orthorhombic SnCaO$_{3}$ by B3LYP => bulk modulus 157 GPa [observed: bulk modulus = 162.6 GPa (single crystal, single-crystal X-ray diffraction under pressure)]
B1 RbF by revPBE => bulk modulus 19 GPa [observed: bulk modulus = 27.7 GPa]
half-Heusler SnNiTi by vdW-DF2 => bulk modulus 102 GPa [observed: bulk modulus = 124.9 GPa]
LiAlSi2O6 in C2/c by BEEF-vdW => bulk modulus 130 GPa [observed: bulk modulus = 117 GPa (spodumene, Reuss average from single-crystal elastic constants)]
Pb$_{5}$Ge$_{3}$O$_{11}$ in P3, no. 143 by RPBE => bulk modulus 22 GPa [observed: bulk modulus = 39.51 GPa (trigonal, single crystal, 298 K, Hill average of single-crystal constants, adiabatic, ultrasonic pulse)]
Bi$_{5}$Ti$_{3}$Cs in P6/mmm, no. 191 by revPBE => bulk modulus 19 GPa
ulexite (NaCaB$_{5}$O$_{6}$(OH)$_{6}$·5H$_{2}$O) by LDA => bulk modulus 58 GPa
InN by vdW-DF3-opt2 => bulk modulus 128 GPa [observed: bulk modulus = 126 GPa (powder)]
MnBi$_{2}$Te$_{4}$ in R$\bar{3}$m, no. 166 by PBE+U => bulk modulus 14 GPa
triclinic CuWO4 in P-1 by r²SCANh => bulk modulus 122 GPa [observed: bulk modulus = 139 GPa]
CoBr$_{2}$ in P$\bar{3}$m1, no. 164 by PBEsol, Reuss's bound, as under hydrostatic pressure => bulk modulus 8 GPa [observed: bulk modulus = 24.9 GPa]
AlCaLiF$_{6}$ in P$\bar{3}$1c, no. 163 by vdW-DF3-opt2 => bulk modulus 72 GPa